With r2SCAN meta-GGA, we obtain for monoclinic In3PAsSb (space group No. 6) (+2% (001) biaxial strain, out-of-plane dimension fixed) an average nearest-neighbor distance of 2.660 angstrom, a smallest first-neighbour distance of arsenic of 2.639 angstrom and a longest As bond length in the first coordination shell of 2.734 angstrom.

Calculations on trigonal Zr7W6O30 (space group No. 143) (with the lattice vectors of Ti7W6O30) with BLYP yield a calculated band gap of 0.00 eV.

Calculations on trigonal CdTiTeO6 (space group No. 163) with r2SCAN meta-GGA yield a formation enthalpy of -1.97 eV atom⁻¹.

Calculations on triclinic Ag4SiGeS6 (space group No. 1) (+2% strain along [100], no Poisson relaxation) with r2SCAN meta-GGA yield an effective mass of electrons of 0.21 m_0.

With HISS, we obtain for MoCoGaC (space group P-3m1) a V/N of 11.3 Å³/atom.

With evGW0@r²SCAN, we obtain for trigonal Hg2Cd4S3Se3 (space group No. 156) (under biaxial strain of -0.8% in the (0001) plane) a calculated band gap of 0.84 eV.

With r2SCAN meta-GGA, we obtain for NbV2Si (space group Ama2) (+0.5% biaxial strain in the (100) plane) a V/N of 14.2 Å³/atom.

Calculations on orthorhombic MnPd5Ni6 (space group No. 25) with MACE-MPA-0 (machine-learned potential) (remark: without LO-TO splitting) yield a highest phonon wavenumber at q = 0 (without LO–TO splitting) of 257 cm^-1.

Calculations on trigonal Nb3TiSi2Sn2 (space group No. 164) (P-3m1 ordering, 20% unlike pairs) with MACE-MPA-0 (machine-learned potential) yield a G_Hill of 66.00 GPa, a Hill-averaged Young's modulus of 168.6 GPa, a highest Gamma-point phonon wavenumber of the calculated cell of 371.0 cm^-1, a relative energy E_rel (reference: P3m1 ordering) of 0.099 meV/atom, a ν_VRH of 0.277 and a polycrystalline longitudinal sound velocity of 5.610 km s⁻¹.

Calculations on tetragonal SrAuBi (space group No. 129) with r²SCAN+SOC yield an average DOS within approximately ±0.2 eV of the Fermi level of 0.170 states/eV per atom.

With r2SCAN meta-GGA, we obtain for Lu2PN2 (space group I4/mmm) (remark: doubtful: the cell is unstable against strain in DFT) an elastic stiffness c11 of 152.8 GPa, an elastic stiffness c12 of 57.18 GPa, an elastic stiffness c13 of 23.36 GPa, an elastic stiffness c33 of 195.2 GPa and an elastic stiffness c44 of 22.98 GPa.

Calculations on monoclinic NiN4H6O4 (space group No. 12) (P = 2 GPa) with rev-vdW-DF2 yield a V/N of 8.3 Å³/atom.

With HSE06 hybrid DFT, we obtain for BeO (space group P42/mnm) (-3% uniaxial strain along [100]) (remark: doubtful: two programs disagree under PBEsol) a reciprocal of the direction-averaged inverse hole effective mass of 1.569 m_0.

With r²SCAN+D4, we obtain for monoclinic HgN3 (space group No. 14) a calculated band gap of 2.69 eV.

With HSE06 hybrid DFT, we obtain for monoclinic YCuGa (space group No. 12) a V/N of 19.2 Å³/atom.

With HSEsol, we obtain for trigonal KMnBiCl6 (space group No. 149) (spin-polarized, FM) a magnetic moment per atom of 0.56 Bohr magnetons per atom.

Calculations on tetragonal Pd2AgCu3 (space group No. 123) with r2SCAN meta-GGA yield a V/N of 13.6 Å³/atom.

Calculations on orthorhombic Ti3NbSi2 (space group No. 63) with r2SCAN meta-GGA yield a V/N of 15.6 Å³/atom.

With r2SCAN meta-GGA, we obtain for B19 TiPt (space group No. 51) (+1.5% uniaxial deformation along [010]) a unit cell dimension a of 4.584 angstrom, a lattice constant b of 2.805 angstrom, a c-axis lattice parameter of 4.845 angstrom, a theoretical density of 12.96 g cm⁻³, an average nearest-neighbor distance of 2.740 angstrom and a smallest first-neighbour distance of platinum of 2.740 angstrom. In the lab, TiPt (Pmma) shows a = 4.592, b = 2.761, c = 4.838 Å (powder, on the paper's own axes).

With DFT-LDA, we obtain for trigonal Zr6C (space group No. 162) a bulk modulus B of 114 GPa.

Calculations on rhombohedral NiCo4Ge2 (space group No. 166) (under biaxial strain of +0.75% in the (0001) plane) with HISS yield a magnetic moment per atom of 1.06 Bohr magnetons per atom.

Calculations on monoclinic CrAsS4 (space group No. 12) (initial space group C2/m, form 1) with PBEsol+SOC yield a maximum site-projected spin moment of 2.766 μ_B and a magnitude of the largest atomic orbital magnetic moment of 0.021 μ_B.

Calculations on rocksalt LaN (space group No. 225) with CHGNet 0.3.0 (machine-learned potential) yield a V/N of 18.6 Å³/atom. When it is measured, the volume is 18.30 Å³/atom (diffraction).

With GGA-PBEsol, we obtain for Sc2CdS4 thiospinel an effective mass of electrons of 0.24 m_0.

Calculations on beta-InSe (-1% uniaxial deformation along [0001]) with rVV10 yield a strain energy per atom of 0.336 meV/atom and a σ_uniaxial (tensile > 0) of -0.371 GPa.

Calculations on In4SiS4 (space group Cc) with evGW0@r²SCAN yield a calculated band gap of 0.93 eV.

With vdW-DF2, we obtain for HfSn2S2Se4 (space group P3m1) an effective mass of electrons of 0.51 m_0.

With HSE06+D3(BJ), we obtain for trigonal In5GaAs6 (space group No. 156) (with the lattice vectors of In5GaP6) a calculated band gap of 0.81 eV.

Calculations on rhombohedral Ca4Pd2Au (space group No. 166) with GGA-PBEsol yield an average DOS within approximately ±0.2 eV of the Fermi level of 0.436 states/eV per atom.

With MS2, we obtain for orthorhombic Sc2LiAgS4 (space group No. 46) a calculated band gap of 1.15 eV.

Calculations on orthorhombic Hf2ZrTaW4Si4 (space group No. 38) with GGA-PBEsol yield a calculated band gap of 0.00 eV.

With DFT-LDA, we obtain for orthorhombic Lu2AlSi2 (space group No. 71) (remark: doubtful: it includes the strain energy of another functional's geometry) a formation enthalpy of -0.74 eV atom⁻¹.